compound  symmetry  system  experiment  functional  remark  result
monoclinic CaSi2O5  -  -  -  DFT-HSE06  -  calculated band gap 6.9 eV
SrNb2O6  P63/mcm  -  SrNb2O6 (monoclinic, P21/c): density = 5.11 g/cm³ (298 K)  DFT-r2SCAN  -  ρ 4.71 g cm⁻³; decomposition energy (negative if stable) 39 meV per atom; cohesion energy 6.62 eV per atom
rhombohedral MnSiF6  R-3  -  -  r2SCAN+U  the magnetic order is undecided  net magnetization 0.0 μ_B/atom
tetragonal BaYCu2O5  P4/mmm  -  -  DFT-r2SCAN  -  calculated band gap 0.0 eV
LiSiBO4  I-4  -  -  DFT-HSE06  -  calculated minimum direct energy gap 9.06 eV; ρ 2.76 g cm⁻³; decomposition energy (negative if stable) -2 meV per atom
orthorhombic Zr3O  Pmma  -  -  DFT-r2SCAN  -  net magnetization 0.0 μ_B/atom
rhombohedral Mn3Al8O18  R-3  -  -  DFT-r2SCAN  the magnetic order is undecided  net magnetization 0.1 μ_B/atom
tetragonal NaIr2Ge2  I4/mmm  -  -  DFT-r2SCAN  -  E_form -0.4 eV per atom
tetradymite (Bi2Te2S)  -  -  volume = 32.29 Å³/atom (diffraction)  r2SCAN+D4  -  V/N 32 A^3/atom
orthorhombic EuHfO3  Imma  -  -  r2SCAN+rVV10  -  calculated minimum direct energy gap 0.28 eV
chalcopyrite LiGaSe2  -  -  LiGaSe2 (Pna21): volume = 22.98 Å³/atom (diffraction)  DFT-PBE  -  V/N 24 A^3/atom
NaSO2  P2/c  -  -  DFT-HSE06  -  calculated minimum direct energy gap 3.46 eV
tetragonal AgBiOBr2  P4/nmm  -  -  r2SCAN+rVV10  -  E_form -0.9 eV per atom
cubic AcFeO3  Pm-3m  -  -  r2SCAN+U  -  maximum atomic magnetic moment μ_max 3.90 μB; saturation magnetization 0.00 T; energy gain of the FM state over the most stable alternative spin configuration -310 meV per magnetic atom
rhombohedral Mn5SbTe8  R-3m  -  -  r2SCAN+rVV10  -  E_form -0.4 eV per atom
monoclinic LiTlAlF5  Pc  -  -  DFT-r2SCAN  -  V/N 13 A^3/atom
orthorhombic Ni2Ge  Pnma  non-spin-polarized  -  DFT-r2SCAN  -  B0 185 GPa
rhombohedral ScAlO3  R3c  -  ScAlO3 (Pnma): volume = 9.30 Å³/atom (283 K, diffraction)  DFT-r2SCAN  -  V/N 10 A^3/atom
beta-SnF2  -  -  SnF2 (monoclinic, C2/c): bulk modulus = 17.19 GPa (single crystal, 293 K, adiabatic, Hill average of single-crystal constants, ultrasonic pulse)  r2SCAN+rVV10  -  B0 20 GPa
orthorhombic Ni(CN)2  Cmcm  -  Ni(CN)2 (I41/amd): band gap = 2.0 eV (powder, diffuse reflectance edge)  r2SCAN+rVV10  -  calculated band gap 1.8 eV
hessite (Ag2Te)  -  -  -  DFT-HSE06  -  calculated minimum direct energy gap 0.75 eV
Hf3Ta2N3  I4/mmm  -  -  DFT-r2SCAN  -  E_form -1.4 eV per atom
rhombohedral AlCrO3  R32  -  -  DFT-HSE06  -  calculated minimum direct energy gap 5.09 eV
trigonal TlIn(SeO4)2  P321  -  -  DFT-r2SCAN  -  ρ 5.14 g cm⁻³; decomposition energy (negative if stable) 5 meV per atom; cohesion energy 3.68 eV per atom
monoclinic Ca2Ir2Be  C2/c  -  -  DFT-r2SCAN  -  V/N 19 A^3/atom
orthorhombic Ta3GeC  Pnma  -  -  DFT-r2SCAN  -  V/N 15 A^3/atom
monoclinic Cs2NbTe3  C2/m  -  -  DFT-PBE  -  ρ 4.65 g cm⁻³; decomposition energy (negative if stable) -18 meV per atom; cohesion energy 3.41 eV per atom
trigonal K2Na(NO3)3  P31  -  -  r2SCANh  -  calculated band gap 4.7 eV
orthorhombic CeU2O7  Imm2  -  -  r2SCAN+U  -  maximum atomic magnetic moment μ_max 0.92 μB; energy gain of the FM state over the most stable alternative spin configuration 1 meV per magnetic atom
cubic ThAuAl  F-43m  -  -  DFT-r2SCAN  -  ρ 9.77 g cm⁻³; cohesion energy 4.93 eV per atom
orthorhombic CrOF  Pmn21  -  -  DFT-PBE  -  maximum atomic magnetic moment μ_max 2.21 μB; saturation magnetization 0.00 T; energy gain of the FM state over the most stable alternative spin configuration -25 meV per magnetic atom
LiMn4AsS3  P3m1  -  -  DFT-r2SCAN  -  maximum atomic magnetic moment μ_max 4.18 μB; saturation magnetization 0.00 T; energy gain of the FM state over the most stable alternative spin configuration -175 meV per magnetic atom